DFT results

According to MACE-MPA-0 (machine-learned potential), MgAg2SiS4 in I-42m, No. 121 has a volume of 22.3 A^3/atom.
According to PBEsol, LuFe2O4 in R-3m, No. 166 (spins alternating (10-10) planes) has a magnetization M of 0.00 μ_B/atom. In the lab, LuFe2O4 (R-3m) shows a net moment of 0.414 μB/atom (a saturated moment, from the magnetisation).
At the r²SCAN level, Hf2V2CN3 in C2/m, No. 12 (+2% biaxial strain in the (100) plane) shows a unit cell dimension a of 10.18 Å, a cell length b of 3.156 Å, a lattice parameter c of 5.413 Å, a mass per unit volume of 9.939 g/cm³, an average distance from each atom to its closest neighbor of 2.092 Å and a shortest V–neighbor distance in the first coordination shell of 2.028 Å.
According to SevenNet-l3i5 (machine-learned potential), Nb2CB in R-3m, No. 166 has an E_form of -0.58 eV/atom.
At the PBE level, 4H-SiC shows a calculated minimum direct energy gap of 3.365 eV. Measurements on SiC (3C, F-43m) find a smallest direct gap of 6.0 eV (298 K).
At the SCAN level, ordered In0.5Ga0.5AlO3 in R3, No. 146 shows a calculated minimum direct energy gap of 3.707 eV.
At the r2SCAN+D3(BJ) level, Se5S in P1, No. 1 (-2% uniaxial strain along [001]) shows a ⟨ε_⊥⟩ of 0.797 %.
According to PBE+D3(BJ), Ga3Al2N2As3 in R3m, No. 160 has an electronic density of states near the Fermi level (within about 0.2 eV) of 0.087 states/eV per atom.
At the PBEsol level, MgZn2O3 in P63mc, No. 186 (+0.8% uniaxial strain along [1-100]) shows an elastic strain energy of 0.262 meV atom⁻¹ and a uniaxial stress σ (positive in tension) of 0.965 GPa.
At the r²SCAN level, CuSn4 in Ccce, No. 68 (+3% biaxial strain in the (010) plane) (remark: doubtful) shows an electronic density of states near the Fermi level (within about 0.2 eV) of 0.459 states/eV per atom and an elastic strain energy of 14.62 meV atom⁻¹.
According to PBEsol, ordered Mg0.5Zn0.5O in R-3m, No. 166 has a volume of 9.5 A^3/atom.
At the PBE+U level, Ag2CrF5 in C2/c shows a volume of 14.6 A^3/atom.
According to MACE-MPA-0 (machine-learned potential), rhombohedral PbZrO3 in R3m, No. 160 has a volume of 15.3 A^3/atom. In experiments on PbZrO3 (Pbam), the volume is 14.27 Å³/atom (100 K, diffraction).
At the PBE level, TiTaAl4 in Amm2, No. 38 (+1% biaxial strain in the (010) plane) shows a unit cell dimension a of 4.042 Å, a cell length b of 3.902 Å, a lattice parameter c of 12.37 Å, a mass per unit volume of 5.732 g/cm³, an average distance from each atom to its closest neighbor of 2.736 Å and a shortest Ta–neighbor distance in the first coordination shell of 2.748 Å.
At the r²SCAN level, SnP3 in R-3m shows a mass per unit volume of 4.137 g/cm³, an average distance from each atom to its closest neighbor of 2.331 Å, a unit cell dimension a of 7.396 Å, a lattice parameter c of 10.76 Å and a mean distance between the tin site and the 6 closest atoms of 2.823 Å. In the lab, it shows a density of 4.1 g/cm³ (273 K) and a = 7.378, c = 10.512 Å (SnP3 type, hexagonal axes).
At the PBE level, Ga2AlAs3 in Imm2, No. 44 (-1.5% biaxial strain in the (001) plane) shows a volume of 23.5 A^3/atom.